Computed values

CeBiO2Cl2 (P4mm, no. 99); r²SCAN+U shifted to the HSE06 gap; theoretical onset energy in excess of the band gap Eg: 2.47 eV; energy at which direct absorption first reaches 10 per micrometre: 5.49 eV; direct contribution to the absorption coefficient at 589 nm: 0.00 per μm; ideal solar cell efficiency for a 0.5 μm thick absorber with direct absorption only: 2.3 %
La2PtAu2 (C2/m, no. 12); r2SCAN meta-GGA; real part of the dielectric constant at a wavelength of 633 nm: -2.0; imaginary permittivity ε″ at 633 nm: 11
Ni6SnSb (P4/mmm, no. 123), 119Sn Mössbauer spectrum; r2SCAN meta-GGA; δIS (Sn, rel. to CaSnO3 or SnO2): 1.38 mm/s; quadrupolar splitting for Sn: 0.01 mm/s; Vzz at the Sn nucleus: -0.167 ×10²¹ V/m²; asymmetry parameter of the electric field gradient at Sn: 0.00
YTiGe (P4/nmm, no. 129); r2SCAN meta-GGA; V/N: 21 Å3/atom; vs measured: volume 20.85 Å³/atom (diffraction)
Li2AcReN4 (Pmn21, no. 31); r2SCAN meta-GGA; V/N: 14 Å3/atom
1T-PtS2 (P-3m1); r²SCAN+rVV10; modulus of rigidity: 35.4 GPa; tensile modulus: 86.0 GPa; Poisson ratio: 0.21; D_calc: 7.68 g cm⁻³; incompressibility K: 24.2 GPa; AU: 7.0; vs measured: density 7.66 g/cm³ (298 K)
NiGaCr4Se8 (F-43m, no. 216); r2SCAN meta-GGA; Vzz at the Ni nucleus: -16.1 ×10²¹ V/m²; asymmetry parameter of the electric field gradient at Ni: 0.00; Ni quadrupolar coupling magnitude: 63.2 MHz; highest Ni NQR frequency: 31.6 MHz; Vzz at the Ga nucleus: 0.79 ×10²¹ V/m²; asymmetry parameter of the electric field gradient at Ga: 0.00
L21 ScPt2In; r2SCAN meta-GGA; modulus of rigidity: 27.5 GPa; tensile modulus: 78.0 GPa; Poisson ratio: 0.42; D_calc: 13 g cm⁻³; incompressibility K: 158 GPa; AU: 18
La4RuSe3 (P2/c, no. 13); r²SCAN+rVV10; dNN(La–Ru): 2.73 Å; dNN(La–Se): 3.03 Å
Ce3(BO3)2Cl3 (P63/m, no. 176); r²SCAN+U; spin splitting between the valence band edges: 2.16 eV; absolute difference between majority- and minority-spin CBM energies: 0.81 eV
TiTaCu2Ge4 (P4mm, no. 99); r2SCAN meta-GGA; single-crystal elastic constant C11: 248 GPa; single-crystal elastic constant C12: 104 GPa; single-crystal elastic constant C13: 96.2 GPa; single-crystal elastic constant C33: 211 GPa; single-crystal elastic constant C44: 100 GPa; single-crystal elastic constant C66: 116 GPa
K2Cr3S6 (C2/m, no. 12); r2SCAN meta-GGA; saturation magnetisation μ_0M_s: 0.39 T; spin polarization at the Fermi level: 98 %
Zr4TaFe5 (P4/mmm); r2SCAN meta-GGA (remark: metallic, and in good metals electrons carry most of the heat); Pugh's ratio B/G: 2.44; P-wave velocity VP: 5.12 km s⁻¹; transverse speed of sound: 2.64 km s⁻¹; Debye velocity: 2.95 km s⁻¹; Debye characteristic temperature: 351 K; κL,min: 0.92 W/(m·K)
Li4InTaO6 (C2, no. 5); HSE06 hybrid DFT; theoretical band gap Eg: 5.5 eV
Ti2Fe2Ni2GaAl (P-4m2, no. 115); r2SCAN meta-GGA; average Bader charge of Ti: 1.34 e; average Bader charge of Fe: -0.89 e; average Bader charge of Ni: -1.18 e; average Bader charge of Ga: -0.11 e; average Bader charge of Al: 1.56 e
K3Mn2O8 (R-3m, no. 166); r²SCAN+U; heat of formation: -1.6 eV/atom